Calculated properties

Nb₃Sn (Pm3̄m, cubic) by SCAN (remark: doubtful) → mean Fermi velocity ⟨v_F⟩ 3.071 10⁵ m/s
27R-SiC, +2.4% uniaxial strain along [1-100] by GGA-PBEsol → computed minimum direct band gap 3.003 eV; vs experimental value: unstrained SiC (cubic, F-43m): smallest direct gap 6.0 eV (300 K)
Sc₅InN₆ (P2/m, monoclinic), +2% uniaxial strain along [010] by PBEsol0 → computed band gap 2.15 eV
HfZrSe₃Te (P3m1, trigonal) by r2SCAN+D3(BJ) → a-axis lattice constant 3.815 Å, c 12.68 Å, crystallographic density D_x 6.590 g cm⁻³, mean nearest-neighbour distance 2.711 Å, min. Se–1NN distance 2.650 Å, longest Se–X distance (X = first-shell neighbor) 2.697 Å
SnSi3Ge4 (P-4m2), +0.8% uniaxial strain along [001] by r²SCAN (remark: without LO-TO splitting) → highest optical phonon frequency at Γ 398 cm-1
FeCo2Pd (P-6m2) by LAK → magnetic moment 1.71 μ_B/atom
Pb₆S₅Se (C2/m, monoclinic), at 2 GPa by DFT-LDA → mean atomic volume 24.2 A^3/atom
ordered AlP₀.₈As₀.₂ (R3m, rhombohedral) by GGA-PBEsol → electron effective mass m* 0.32 mₑ
TiTaMoCo₉ (P4mm, tetragonal) by GGA-PBEsol → density of states N(E) averaged over approximately E_F ± 0.4 eV 1.044 states/eV per atom
TiMo₂ (Fmmm, orthorhombic) by PET-OMat-S (machine-learned potential) → mean atomic volume 15.9 A^3/atom
cubic perovskite PbHfO₃, started as Pm-3m by SevenNet-l3i5 (machine-learned potential) → Voigt–Reuss–Hill shear modulus 82.20 GPa, VRH Young's modulus 211.6 GPa, elastic constant C11 314.2 GPa, elastic constant C12 91.15 GPa, elastic constant C44 66.91 GPa, Poisson's ratio (Voigt–Reuss–Hill average) 0.287
WC-type NbN, +0.5% uniaxial strain along [0001] by DFT-LDA → computed band gap 0.00 eV; vs experimental value: unstrained NbN (δ, cubic, Fm-3m): band gap 0 eV (a metal, no gap)
CrNiAs₂Se₆ (C2, monoclinic), at 8 GPa by rev-vdW-DF2 → density of states N(E) averaged over approximately E_F ± 0.2 eV 0.304 states/eV per atom, spin polarisation near the Fermi level -4.66 %, largest atomic spin magnetic moment 2.200 Bohr magnetons
hexagonal diamond Sn by GGA-PBE → θ_D^el 198.8 K; vs experimental value: Sn (I41/amd): Debye temperature 200 K (calorimetric, limit T to 0 K)
BeSc₂P₂Te (P6̄m2, hexagonal) by GGA-PBEsol (remark: doubtful: the gap is so narrow that the bands may be inverted) → direction-averaged hole mass m_h (harmonic mean) 0.236 mₑ
FeMn₂CSn (P4/mmm, tetragonal) by r²SCAN → density of states N(E) averaged over approximately E_F ± 0.2 eV 0.749 states/eV per atom, spin polarisation near the Fermi level -51.15 %, largest atomic spin magnetic moment 2.873 Bohr magnetons
B4NPSb2 (R3m) by LAK (remark: doubtful: it includes the strain energy of another functional's geometry) → formation energy 0.50 eV per atom
HgGeNAs (P3m1, trigonal) by GGA-PBE → crystallographic density D_x 7.265 g cm⁻³, mean nearest-neighbour distance 2.130 Å, a-axis lattice constant 3.853 Å, c 6.438 Å, avg. 1NN shell distance (Ge site) 1.835 Å
GaBAsSb (R3m, rhombohedral) by r²SCAN → computed band gap 0.92 eV
MnFe₂ (Fmmm, orthorhombic), +3% shear strain between [001] and [100] by GGA-PBEsol → density of states N(E) averaged over approximately E_F ± 0.2 eV 1.190 states/eV per atom, mean Fermi velocity ⟨v_F⟩ 2.911 10⁵ m/s, spin polarisation near the Fermi level 48.54 %, largest atomic spin magnetic moment 2.182 Bohr magnetons
PbPd₃Se₄ (Pmmm, orthorhombic) by GGA-PBEsol → density of states N(E) averaged over approximately E_F ± 0.2 eV 0.414 states/eV per atom
Pt2As (P4/nmm) by SevenNet-l3i5 (machine-learned potential) (remark: doubtful: it relaxed to a cell whose proportions differ from the given one's by over 8%) → frequency of the lowest Γ-point optical mode (negative values denote imaginary frequencies) -50.45 cm-1
TiO2 (P42/nmc) by r²SCAN → computed minimum direct band gap 2.923 eV; vs experimental value: TiO2 (anatase, I41/amd): smallest direct gap 3.5 eV
ordered Mg₀.₅Zn₀.₅Se (R3̄m, rhombohedral), at 1.5 GPa by PET-MAD-S 1.6 (machine-learned potential) → frequency of the lowest Γ-point optical mode (negative values denote imaginary frequencies) 71.94 cm-1
orthorhombic SiSe2 (Ibam), -1.5% biaxial strain in the (001) plane by r2SCAN+D3(BJ) → a-axis lattice constant 5.855 Å, unit cell dimension b 9.526 Å, c 5.843 Å, crystallographic density D_x 3.791 g cm⁻³, mean nearest-neighbour distance 2.280 Å, min. Si–1NN distance 2.280 Å; vs experimental value: SiSe2 (Ibam): a = 6.003 Å (quoted from Pearson's Handbook, on the paper's own axes); unstrained SiSe2 (Ibam): density 3.65 g/cm³
MnCoB₂ (I4̄m2, tetragonal) by DFT-LDA (remark: doubtful: it includes the strain energy of another functional's geometry) → formation energy -0.52 eV per atom
VNbO4 (I-4m2), +1% biaxial strain in the (100) plane by GGA-PBE → density of states N(E) averaged over approximately E_F ± 0.2 eV 0.527 states/eV per atom, spin polarisation near the Fermi level 89.07 %, largest atomic spin magnetic moment 1.382 Bohr magnetons
CdYPd (P6̄2m, hexagonal) by GGA-PBEsol → density of states N(E) averaged over approximately E_F ± 0.2 eV 0.735 states/eV per atom, Voigt–Reuss–Hill shear modulus 24.31 GPa, VRH Young's modulus 67.11 GPa, elastic constant C11 130.6 GPa, elastic constant C12 77.11 GPa, elastic constant C13 84.52 GPa
B2 NiAl, +2% uniaxial strain along [111] by r²SCAN → density of states N(E) averaged over approximately E_F ± 0.2 eV 0.395 states/eV per atom, mean Fermi velocity ⟨v_F⟩ 7.466 10⁵ m/s
B2 PdIn, -0.5% uniaxial strain along [001] by GGA-PBEsol (remark: without LO-TO splitting) → highest optical phonon frequency at Γ 146 cm-1
Zr₅AgSn₃ (P6₃/mcm, hexagonal) by GGA-PBEsol → density of states N(E) averaged over approximately E_F ± 0.4 eV 0.733 states/eV per atom
alpha-Ti (P63/mmc) by r²SCAN → density of states N(E) averaged over approximately E_F ± 0.2 eV 0.906 states/eV per atom, Voigt–Reuss–Hill shear modulus 52.05 GPa, VRH Young's modulus 136.1 GPa, elastic constant C11 187.2 GPa, elastic constant C12 89.78 GPa, elastic constant C13 77.02 GPa; vs experimental value: shear modulus 45 GPa (polycrystal, 298 K, commercial purity, grade 1, typical, torsion), Young's modulus 120 GPa (typical value), C11 162 GPa (hcp alpha, single crystal, ultrasonic), C12 92 GPa (hcp, single crystal, 298 K), C13 69 GPa (hcp)